Crystal & Space group & System & Method & Result & experiment \\
\hline
N3 V1 Zr2 & Immm & +1% uniaxial deformation along [100] & PBEsol & net magnetization 0.19 μ_B/atom & - \\
SiS2 (silicon(IV) sulfide) & Pa-3 & - & LDA & cell volume per atom 15.4 Å³ per atom & SiS2 (I-42d): volume 21.34 Å³/atom (diffraction) \\
Mn2Co3Ge & P-3m1 & - & PBEsol+DMFT & calculated bandgap energy 0.00 eV & - \\
YInCl6 & C2/c & - & PET-MAD-S 1.6+D3(BJ) (machine-learned potential) & bulk modulus B 14 GPa & - \\
Hg2 Mg1 Te4 Zn1 & P3m1 & - & HSE06 & calculated bandgap energy 0.92 eV & - \\
I4 Li2 Mg1 & Imma & - & PET-MAD-S 1.6 (machine-learned potential) & bulk modulus B 22 GPa & - \\
3R-NbS2 & R3m & at 4 GPa & MS2 & DOS within ~0.2 eV of EF 0.876 states/eV per atom; Fermi-surface average of vF 2.495 10⁵ m/s & - \\
Ag1 Cu7 & Fm-3m & lattice fixed to that of Pd7Ag & LAK & DOS within ~0.2 eV of EF 0.334 states/eV per atom & - \\